crystal  space group  system  experiment  theory  remark  result
AuSbO2  R-3m  -  -  DFT-PBEsol  doubtful  density of states within about 0.2 eV of the Fermi energy 0.078 states/eV per atom
Pd3Cu3Sn2  Pmm2  -  -  DFT-PBEsol  -  density of states within about 0.2 eV of the Fermi energy 0.379 states/eV per atom
ZrPtS4  C2/m  under uniaxial strain of -1.6% in the [001] direction  -  SCAN  -  effective mass of electrons 0.42 m_e
ordered GaSe0.75S0.25  P-6m2  -  -  PBE+D3(BJ)  -  reciprocal of the direction-averaged inverse hole effective mass 0.251 m_e
InGaZnO4  R3m  +1.6% equibiaxial strain in (0001), other strain components zero  unstrained InGaZnO4 (R-3m): band gap = 3.27 eV (powder, optical gap)  RPBE  -  computed bandgap 1.23 eV
ScBi  Fm-3m  external pressure of 16 GPa  -  DFT (LDA)  -  density of states within about 0.2 eV of the Fermi energy 0.184 states/eV per atom; mean carrier speed at the Fermi energy 7.454 10⁵ m/s
TiBiRu2O6  R3  +3% equibiaxial strain in (11-20), other strain components zero  -  MACE-MPA-0 (machine-learned potential)  -  strain energy E_s 23.36 meV/atom; mean in-plane normal stress in the tension-positive convention 9.809 GPa
Cs4MnNi3F12  R-3m  -  -  DFT-r2SCAN  -  mass per unit volume 5.098 g/cm³; mean nearest-neighbour distance 2.231 Å; cell parameter a 6.140 Å; unit cell dimension c 29.64 Å; ⟨d⟩ from the Mn site to its 6 NNs 2.164 Å
ordered W0.5Mo0.5S2  P-6m2  under uniaxial strain of +2% in the [11-20] direction  -  GFN1-xTB (tight binding)  doubtful: it relaxed to a cell whose proportions differ from the given one's by over 8%  lowest optical-branch frequency at the BZ center (negative for an imaginary mode) 21.98 cm-1
HfCo2Si  P4/mmm  under uniaxial strain of +1% in the [110] direction, other dimensions fixed  -  rev-vdW-DF2  -  computed bandgap 0.00 eV
Hf2Zr5N7  R-3m  -1.5% biaxial strain in the (0001) plane  -  DFT-PBE  -  density of states within about 0.4 eV of the Fermi energy 0.324 states/eV per atom; strain energy E_s 7.859 meV/atom; mean in-plane normal stress in the tension-positive convention -6.915 GPa
ordered Ge0.2Si0.8C  Cm  under uniaxial strain of -1.5% in the [010] direction  -  DFT-PBE  -  cell parameter a 10.38 Å; lattice parameter b 3.082 Å; unit cell dimension c 7.673 Å; mass per unit volume 3.799 g/cm³; mean nearest-neighbour distance 1.895 Å; shortest Si–X distance (X in the first shell) 1.884 Å
Rb2Ni3S4  Fmmm  -  -  WC  -  computed bandgap 0.62 eV
spinel CdAl2Se4  -  -  -  DFT-PBE  -  effective mass of electrons 0.08 m_e
GaAlBN3  P3m1  external pressure of 5 GPa  -  DFT-PBEsol  -  dilatation ΔV/V -2.123 %
CoIrNi2Si8  R-3m  under uniaxial strain of +1% in the [0001] direction  -  DFT-PBEsol  -  density of states within about 0.4 eV of the Fermi energy 0.210 states/eV per atom; strain energy E_s 1.038 meV/atom; σ_uniaxial (tensile > 0) 2.349 GPa
W3Si  P42/nbc  -  -  DFT-r2SCAN  -  density of states within about 0.4 eV of the Fermi energy 0.495 states/eV per atom
HSe  P41212  -  -  r2SCAN+D3(BJ)  -  V/N 18.2 Å3/atom
InB2AsSb2  I-4m2  -  -  PET-MAD-S 1.6 (machine-learned potential)  -  Voigt–Reuss–Hill shear modulus 15.35 GPa; polycrystalline Young's modulus (Hill) 41.77 GPa; elastic constant C11 122.3 GPa; elastic constant C12 15.75 GPa; elastic constant C13 27.31 GPa; elastic constant C33 71.90 GPa
ordered Co2Si0.25Ge0.75  Imm2  external pressure of 8 GPa  -  DFT (LDA)  -  density of states within about 0.4 eV of the Fermi energy 1.106 states/eV per atom
MgSn  R-3m  -  -  DFT-r2SCAN  -  V/N 23.9 Å3/atom
Mo4SeS7  Cm  +2.25% biaxial strain in the (001) plane  -  PBE+D3(BJ)  -  largest Se–ligand distance in the first coordination shell 2.533 Å; strain perpendicular to the (001) plane -0.893 %
delta-WN  -  (0001) plane strained biaxially by -1.5%  -  DFT (LDA)  -  density of states within about 0.2 eV of the Fermi energy 0.479 states/eV per atom; mean carrier speed at the Fermi energy 7.533 10⁵ m/s; strain energy E_s 9.189 meV/atom; mean in-plane normal stress in the tension-positive convention -10.35 GPa
Ge2Y2Te5  P-3m1  -  -  DFT (LDA)  -  computed bandgap 0.84 eV
Co3Ni3Sb2  P4mm  under uniaxial strain of +0.5% in the [100] direction  -  DFT-PBEsol  -  density of states within about 0.2 eV of the Fermi energy 0.752 states/eV per atom; spin polarisation in the vicinity of the Fermi level -23.09 %; highest spin magnetic moment among all atomic sites 0.550 μB; strain energy E_s 0.210 meV/atom; σ_uniaxial (tensile > 0) 1.112 GPa
ordered MoS1.5Se0.5  P3m1  -  -  rVV10  -  formation enthalpy -0.86 eV atom⁻¹
Ti2N  R-3m  -  Ti2N (P42/mnm): formation enthalpy = -397.4 kJ/mol (handbook value quoted as experimental)  PET-OMAD-S (machine-learned potential)  -  formation enthalpy -1.46 eV atom⁻¹
PtNi3Ge2Si2  Pm  -  -  DFT-PBEsol  -  density of states within about 0.2 eV of the Fermi energy 0.336 states/eV per atom
Fe5Co3Ni2  Cmmm  -1% biaxial strain in the (001) plane  -  DFT-PBE  -  density of states within about 0.2 eV of the Fermi energy 0.947 states/eV per atom; spin polarisation in the vicinity of the Fermi level -56.97 %; highest spin magnetic moment among all atomic sites 2.682 μB
Sc2AlGaO6  R3  (0001) plane strained biaxially by +2.4%  -  DFT-PBE  -  strain perpendicular to the (0001) plane -1.796 %
Rb4GeS4  P-43m  -3% biaxial strain in the (001) plane  -  DFT-PBEsol  -  V/N 30.1 Å3/atom
HfZr3S7Se  P3m1  external pressure of 4.5 GPa  -  PBE+D3(BJ)  -  cell parameter a 3.565 Å; unit cell dimension c 21.94 Å; mass per unit volume 5.195 g/cm³; mean nearest-neighbour distance 2.536 Å; ⟨d⟩ from the Zr site to its 6 NNs 2.550 Å